First-principles data

r²SCAN, Reuss's bound at 300 K gives the hafnium gallium carbide Hf4GaC3 (space group #194) a r2SCAN-calculated K_Reuss at 300 K of 175.9 GPa.
r²SCAN, Reuss's bound at 300 K gives olivine-type GaYCaO4 a r2SCAN-calculated K_Reuss at 300 K of 124.2 GPa.
r²SCAN, Reuss's bound at 300 K gives Sc2ZrN3 (space group I4/mmm) a r2SCAN-calculated K_Reuss at 300 K of 223.5 GPa.
r²SCAN, Reuss's bound at 300 K predicts that the calcium zirconium oxide Ca2ZrO4 (space group #55) has a r2SCAN-calculated K_Reuss at 300 K of 125.6 GPa.
r²SCAN, Reuss's bound at 300 K predicts that the scandium aluminum silicide Sc3AlSi2 (space group #63) has a r2SCAN-calculated K_Reuss at 300 K of 90.9 GPa.
r²SCAN, Reuss's bound at 300 K gives the calcium manganese arsenide CaMn2As2 (space group #164) a r2SCAN-calculated K_Reuss at 300 K of 56.1 GPa.
r²SCAN, Reuss's bound at 300 K predicts that Th2N2Te (space group #139) has a r2SCAN-calculated K_Reuss at 300 K of 78.0 GPa.
r²SCAN, Reuss's bound at 300 K gives HfTi3N4 (space group Pm-3m) a r2SCAN-calculated K_Reuss at 300 K of 274.1 GPa.
r²SCAN, Reuss's bound at 300 K predicts that the lanthanum aluminum germanide La2Al2Ge3 (space group #12) has a r2SCAN-calculated K_Reuss at 300 K of 67.4 GPa.
r²SCAN, Reuss's bound at 300 K predicts that ScTi4S8 (space group R-3m) has a r2SCAN-calculated K_Reuss at 300 K of 63.1 GPa.
r²SCAN, Reuss's bound at 300 K gives cubic Laves phase Ni2Ca a r2SCAN-calculated K_Reuss at 300 K of 93.7 GPa.
r²SCAN, Reuss's bound at 300 K gives the yttrium nickel silicide YNiSi3 (space group #65) a r2SCAN-calculated K_Reuss at 300 K of 121.0 GPa.
r²SCAN, Reuss's bound at 300 K predicts that the calcium rhodium boride Ca3Rh7B2 (space group #166) has a r2SCAN-calculated K_Reuss at 300 K of 136.8 GPa.
r²SCAN, Reuss's bound at 300 K predicts that neodymium aluminate (NdAlO3) (space group #167) has a r2SCAN-calculated K_Reuss at 300 K of 198.6 GPa.
r²SCAN, Reuss's bound at 300 K predicts that the hafnium cobalt silicide Hf3Co4Si4 (space group #71) has a r2SCAN-calculated K_Reuss at 300 K of 172.5 GPa.
r²SCAN, Reuss's bound at 300 K gives the barium hafnium oxide Ba3Hf2O7 (space group #139) a r2SCAN-calculated K_Reuss at 300 K of 128.4 GPa.
r²SCAN, Reuss's bound at 300 K predicts that the scandium titanium nitride Sc2Ti2N3 (space group #12) has a r2SCAN-calculated K_Reuss at 300 K of 181.6 GPa.
r²SCAN+rVV10, Reuss's bound at 300 K gives Ge8Te7S (space group #160) a r2SCAN-calculated K_Reuss at 300 K of 32.4 GPa.
r²SCAN, Reuss's bound at 300 K predicts that the cobalt aluminum boride Co3Al2B2 (space group #65) has a r2SCAN-calculated K_Reuss at 300 K of 193.0 GPa.
r²SCAN, Reuss's bound at 300 K gives the lanthanum ruthenium rhodium boride La2RuRh4B4 (space group #69) a r2SCAN-calculated K_Reuss at 300 K of 183.1 GPa.
r²SCAN, Reuss's bound at 300 K predicts that the molybdenum silicide Mo3Si4 (space group #139) has a r2SCAN-calculated K_Reuss at 300 K of 218.4 GPa.
r²SCAN, Reuss's bound at 300 K predicts that chrysoberyl (beryllium aluminate) has a r2SCAN-calculated K_Reuss at 300 K of 226.4 GPa. In the lab, it shows a bulk modulus of 242 GPa (high-pressure X-ray diffraction).
r²SCAN, Reuss's bound at 300 K gives Gd3YO6 (space group Ia-3) a r2SCAN-calculated K_Reuss at 300 K of 138.4 GPa.
r²SCAN, Reuss's bound at 300 K predicts that the calcium palladium silicide CaPd2Si (space group #62) has a r2SCAN-calculated K_Reuss at 300 K of 101.0 GPa.
r²SCAN, Reuss's bound at 300 K predicts that the nickel silicide Ni8Si (space group #139) has a r2SCAN-calculated K_Reuss at 300 K of 213.8 GPa.
r²SCAN, Reuss's bound at 300 K predicts that intermetallic MnCo6Al5 (space group #65) has a r2SCAN-calculated K_Reuss at 300 K of 169.2 GPa.
r²SCAN, Reuss's bound at 300 K gives the lutetium molybdenum oxide LuMoO4 (space group #2) a r2SCAN-calculated K_Reuss at 300 K of 104.6 GPa.
r²SCAN, Reuss's bound at 300 K gives FeSiB (space group Cmcm) a r2SCAN-calculated K_Reuss at 300 K of 151.1 GPa.
r²SCAN, Reuss's bound at 300 K predicts that Ti4MoC5 (space group P63/mmc) has a r2SCAN-calculated K_Reuss at 300 K of 274.4 GPa.
r²SCAN, Reuss's bound at 300 K gives intermetallic Ti2Pt (space group #227) a r2SCAN-calculated K_Reuss at 300 K of 166.8 GPa.
r²SCAN, Reuss's bound at 300 K gives chalcopyrite-type zinc germanium phosphide a r2SCAN-calculated K_Reuss at 300 K of 81.8 GPa. Experiment gives ZnGeP2 (I-42d) a bulk modulus of 79 GPa (energy-dispersive x-ray diffraction in a diamond anvil cell).
r²SCAN, Reuss's bound at 300 K predicts that the hafnium niobium nitride Hf4NbN5 (space group #87) has a r2SCAN-calculated K_Reuss at 300 K of 275.8 GPa.